{"formula": "MgZn2-type Be2Cr", "case": "-1.6% biaxial strain in the (10-10) plane", "xc": "DFT (PBE)", "remark": "doubtful", "mean density of states in a window of roughly ±0.4 eV centred on E_F [states/eV per atom]": 0.372, "E_strained − E_unstrained [meV atom⁻¹]": 7.027, "mean biaxial stress (tension positive) [GPa]": -7.620}
{"formula": "cubic PZO", "xc": "optB88-vdW", "B_0 [GPa]": 163, "measured": "PbZrO3 (orthorhombic (I), Pbam): bulk modulus 154 GPa (Birch-Murnaghan fit with K' fixed at 4, high-pressure X-ray diffraction)"}
{"formula": "antimony triiodide (SbI3)", "sg": "P6_3, no. 173", "case": "-1.2% uniaxial strain along [11-20]", "xc": "r2SCAN+D3(BJ)", "average volume per atom [Å3/atom]": 43.2, "measured": "unstrained SbI3 (R-3): volume 42.20 Å³/atom (diffraction)"}
{"formula": "Sc2GaAlO6", "sg": "P-6m2", "case": "-3.6% biaxial strain in the (0001) plane, other dimensions held", "xc": "SevenNet-l3i5 (machine-learned potential)", "E_strained − E_unstrained [meV atom⁻¹]": 43.00, "mean biaxial stress (tension positive) [GPa]": -19.25}
{"formula": "Si2SnGeO8", "sg": "Cmm2", "xc": "hybrid DFT (HSE06)", "calculated E_g (direct) [eV]": 4.362}
{"formula": "FeHf2Pt3", "sg": "R-3m, no. 166", "xc": "MACE-MPA-0 (machine-learned potential)", "elastic stiffness constant C44 [GPa]": 69.87, "ν_H": 0.320, "polycrystalline longitudinal sound velocity [km s⁻¹]": 4.469, "S-wave velocity of the polycrystalline material [km s⁻¹]": 2.299, "Debye temperature from elastic constants [K]": 299.9}
{"formula": "3C-silicon carbide", "sg": "F-43m, no. 216", "case": "+2% biaxial strain in the (001) plane", "xc": "non-SCC DFTB (tight binding)", "average volume per atom [Å3/atom]": 10.9, "measured": "unstrained SiC (F-43m): volume 10.35 Å³/atom (diffraction)"}
{"formula": "ordered Mg0.5Zn0.5O", "sg": "P4mm, no. 99", "case": "-0.75% uniaxial strain along [001]", "xc": "DFT (PBEsol)", "E_strained − E_unstrained [meV atom⁻¹]": 0.363, "uniaxial stress σ (positive in tension) [GPa]": -1.566}
{"formula": "δ-zirconium dihydride", "sg": "Fm-3m, no. 225", "xc": "DFT (r2SCAN)", "mean density of states in a window of roughly ±0.2 eV centred on E_F [states/eV per atom]": 0.442, "mean Fermi velocity ⟨v_F⟩ [10⁵ m/s]": 2.655}
{"formula": "MgPbSe2", "sg": "R3m, no. 160", "xc": "rev-vdW-DF2", "density ρ [g cm⁻³]": 5.550, "mean distance to the closest neighbouring atom [Å]": 2.668, "a-axis lattice constant [Å]": 4.179, "lattice constant c [Å]": 23.11, "Mg-site bond length averaged over the 4 nearest neighbours [Å]": 2.595}
{"formula": "CdO3Zn2", "sg": "Imm2, no. 44", "xc": "SevenNet-l3i5 (machine-learned potential)", "ΔE_f [eV/atom]": -1.28}
{"formula": "GeSi3", "sg": "P3m1", "case": "+1% biaxial strain in the (10-10) plane", "xc": "GFN1-xTB (tight binding)", "remark": "without LO-TO splitting", "highest optical phonon frequency at Γ [1/cm]": 437, "measured": "Si0.75Ge0.25 (diamond-type random alloy, Fd-3m): highest zone-centre phonon 502 cm⁻¹ (film, 300 K, Raman scattering)"}
{"formula": "Zr3Si5C4Ge4", "sg": "Pm", "xc": "DFT (PBEsol)", "ΔE_f [eV/atom]": -0.06}
{"formula": "CoHfO3", "sg": "R3c, no. 161", "xc": "DFT (PBE)", "density ρ [g cm⁻³]": 8.212, "mean distance to the closest neighbouring atom [Å]": 2.041, "a-axis lattice constant [Å]": 5.263, "lattice constant c [Å]": 14.44, "Co-site bond length averaged over the 3 nearest neighbours [Å]": 2.038}
{"formula": "AlBGa2N4", "sg": "Pm, no. 6", "xc": "DFT (PBEsol)", "CBM effective mass [mₑ]": 0.31}
{"formula": "hafnium diselenide (HfSe2)", "sg": "P2_1/c, no. 14", "xc": "DFT (r2SCAN)", "remark": "doubtful", "static k value": 22.1, "measured": "HfSe2 (CdI2 type, P-3m1): static permittivity 38.2 (in the basal plane, 298 K, infrared reflectance)"}
{"formula": "SSnTe", "sg": "F-43m, no. 216", "xc": "DFT (PBEsol)", "mean density of states in a window of roughly ±0.4 eV centred on E_F [states/eV per atom]": 0.345}
{"formula": "PtS2", "case": "sheet, +1.2% biaxial strain in its plane", "xc": "GFN1-xTB (tight binding)", "E_strained − E_unstrained [meV atom⁻¹]": 2.566, "mean in-plane 2D stress (positive = tensile) [N/m]": 0.906}
{"formula": "GeSiTiZr", "sg": "Pmmm, no. 47", "xc": "DFT (r2SCAN)", "mean density of states in a window of roughly ±0.2 eV centred on E_F [states/eV per atom]": 0.448, "mean Fermi velocity ⟨v_F⟩ [10⁵ m/s]": 3.852}
{"formula": "chernovite-(Y) (yttrium arsenate)", "xc": "HSE06@PBE", "calculated E_g [eV]": 5.61}
{"formula": "Pt8In2Te", "sg": "P4/mmm", "case": "-4.5% biaxial strain in the (001) plane", "xc": "DFT (PBE)", "mean density of states in a window of roughly ±0.4 eV centred on E_F [states/eV per atom]": 0.470}
{"formula": "SnGeSb4Te8", "case": "sheet, -1.6% uniaxial strain in its plane, at right angles to a shortest lattice vector", "xc": "DFT (PBE)", "remark": "doubtful", "conduction band minimum below the vacuum level [eV]": 4.82}
{"formula": "CuLaS2", "sg": "P2_1/c, no. 14", "case": "+2% uniaxial strain along [010], other dimensions held", "xc": "DFT (PBE)", "calculated E_g [eV]": 1.27}
{"formula": "HfWN2", "sg": "P-6m2", "xc": "DFT (LDA)", "average volume per atom [Å3/atom]": 10.4}
{"formula": "AlInN8Sc6", "sg": "Pmmm, no. 47", "xc": "PET-OMat-S+D3(BJ) (machine-learned potential)", "remark": "without LO-TO splitting", "highest optical phonon frequency at Γ [1/cm]": 668}
{"formula": "ordered In0.5Ga0.5S", "sg": "R3m, no. 160", "xc": "GW (G0W0@PBEsol)", "calculated E_g [eV]": 1.83}
{"formula": "GeSi3O8", "sg": "P321", "case": "P321 order with 12% unlike pairs", "xc": "WC", "remark": "doubtful: it includes the strain energy of another functional's geometry", "ΔE_f [eV/atom]": -2.35}
{"formula": "In3Sn", "sg": "Cmmm, no. 65", "xc": "DFT (LDA)", "average volume per atom [Å3/atom]": 25.1}
{"formula": "F4PbPd", "sg": "I4/mcm, no. 140", "xc": "DFT (PBE)", "average volume per atom [Å3/atom]": 16.3}
{"formula": "ordered In0.8Al0.2As", "sg": "Cm, no. 8", "case": "-3% uniaxial strain along [010]", "xc": "DFT (PBEsol)", "a-axis lattice constant [Å]": 14.12, "b-axis length [Å]": 4.122, "lattice constant c [Å]": 10.46, "density ρ [g cm⁻³]": 5.357, "mean distance to the closest neighbouring atom [Å]": 2.552, "minimum first-shell distance around In [Å]": 2.607}
{"formula": "Mo2Se8TaW", "sg": "Cm, no. 8", "case": "+2.25% uniaxial strain along [001], other dimensions held", "xc": "DFT (PBE)", "remark": "doubtful", "mean density of states in a window of roughly ±0.4 eV centred on E_F [states/eV per atom]": 0.262}
{"formula": "KRu2S6", "sg": "Fd-3m, no. 227", "xc": "PW91", "remark": "doubtful: it includes the strain energy of another functional's geometry", "ΔE_f [eV/atom]": -0.13}